Calculations on Ti4Al2CN in No. 162 (5 GPa) with r²SCAN yield a cell volume per atom of 13.1 Å^3/atom. Experimentally, unstrained FeB (Pnma) has a volume of 8.23 Å³/atom (300 K, diffraction). Calculations on FeB in No. 63 (uniaxial strain ∥ [010]: +1%) with CHGNet 0.3.0 (machine-learned potential) yield a cell volume per atom of 8.0 Å^3/atom. Calculations on C4H10N4O2 in No. 2 (4 GPa) with TASK yield a calculated VBM–CBM gap of 6.20 eV. With MACE-MPA-0 (machine-learned potential), we obtain for Pt2Pd2Fe5 in C2/m a G_Hill of 59.58 GPa, a VRH Young's modulus of 160.2 GPa, a VRH Poisson's ratio of 0.344, a polycrystalline longitudinal sound velocity of 4.623 km/s, a transverse elastic wave velocity in the polycrystal of 2.252 km/s and a Debye temperature from elastic wave velocities of 313.6 K. Calculations on PbTa5Ge6 in No. 65 with HSE yield a calculated VBM–CBM gap of 0.00 eV. Calculations on Ba6Bi3N2 in No. 139 with GGA-PBEsol yield a cell volume per atom of 35.9 Å^3/atom. With HSE, we obtain for Al2SSeTe in P1 (P1 order with 52% unlike pairs) a calculated VBM–CBM gap of 2.54 eV. With AM05, we obtain for Sr2In2Se5 in No. 46 a calculated VBM–CBM gap of 0.32 eV.